C6H4B2N2SeCl6 (C2/c): theory against experiment

Volume
- lab: 16.10 Å³/atom (296 K, diffraction)
- calculated, r2SCAN+rVV10: 15.74 Å³/atom